First-principles data

Experiment gives Ru2Sr3O7 (I4/mmm) a volume of 12.96 Å³/atom (diffraction). According to r2SCAN, tetragonal Ru2Sr3O7 has a volume of 13.2 Å³ per atom.
Measurements on ZrB2 (P6/mmm) find a volume of 10.18 Å³/atom (diffraction). At the r2SCAN level, AlB2-type ZrB2 (#191) shows a volume of 10.3 Å³ per atom.
At the r2SCAN level, Al3N2As (#119) shows a volume of 13.7 Å³ per atom.
At the GFN1-xTB (tight binding) level, ordered Hf0.125Ti0.875S (#187) shows a volume of 16.4 Å³ per atom.